compound  symmetry  case  functional  remark  result  observed
Y3InO  P63/mmc  Se(O) center, 1 in 6  DFT-HSE06  -  substitution energy 3.95 eV  -
SrPdCuGe2  I-4m2  -  DFT-HSE06  doubtful: it includes the strain energy of another functional's geometry  ΔE_f -0.57 eV per atom  -
Ga4PAsSb2  Cm  -  DFT-r2SCAN  -  a-axis lattice constant 13.68 Å; b-axis lattice constant 4.137 Å; length of lattice vector c 14.32 Å  -
4H-BaCrO3  P63/mmc  neutral V(O) center (site 2 of 2), 40-atom cell  DFT-PBEsol  not the ground state  mean radial displacement of the defect's first coordination shell (positive outward) 0.136 Å; maximum host-atom displacement Δr_max 0.265 Å  -
(001)-oriented AuCu3Al2 surface  I41/amd  11.5 Å film  DFT-HSE06  -  calculated energy gap 0.00 eV  -
InGaAl8As8Sb2  Pm  -  optPBE-vdW  -  ΔE_f -0.41 eV per atom  -
MgCd2Y3Au2Ag  Amm2  -  HSEsol+SOC  -  volume 22.0 A^3/atom  -
Ba2RhAuN  P4/mmm  -  DFT-PBEsol  -  DOS near E_F (about ±0.4 eV) 0.391 states/eV per atom; polycrystalline shear modulus in the Voigt-Reuss-Hill approximation 30.55 GPa; modulus of elasticity (Hill average) 79.80 GPa; elastic stiffness constant C11 106.4 GPa; elastic stiffness constant C12 28.75 GPa; elastic stiffness constant C13 31.76 GPa  -
(100)-oriented Pu2Pt2In surface  P4/mbm  7.6 Å film  optB86b-vdW  not the ground state  calculated energy gap 0.00 eV  -
(110)-oriented Pb7S2Se2Te3 surface  P-1  8.5 Å film  r2SCAN+rVV10  -  ionization potential (IP) 4.92 eV  -
BaCuCrTe3  P21/m  (010) surface, 6.3 Å film  r2SCAN+rVV10  -  magnetization M 0.50 μ_B/atom  -
K4Li2AlGaP4  I222  -  DFT-HSE06  -  calculated energy gap 2.54 eV  -
AlGaSi2O6  P31m  -  TASK  -  calculated energy gap 6.10 eV  -
tantalum triselenide (TaSe3)  P21/m  Pd(Ta) center (site 2 of 2), 1 in 8  rVV10  -  substitution energy 2.76 eV  -
beta-LFP  -  -  TM  -  largest local spin magnetic moment μ_spin 3.611 μ_B  LiFePO4 (olivine, orthorhombic, Pnma): ordered moment 4.09 μB (for Fe, quoted from earlier work)
MgHg4SeTe4  Imm2  (100) surface, 6.8 Å film  DFT-PBEsol  -  ionization potential (IP) 4.91 eV  -